DFT results

formula; space group; method; result; measured
Nb1 Se6 Sr2 Ti1; #164; DFT (PBEsol); DOS at the Fermi level 0.163 states/eV per atom; -
niccolite (NiAs); -; DFT (PBE); mean atomic volume 14.5 A^3/atom; volume 14.07 Å³/atom (diffraction)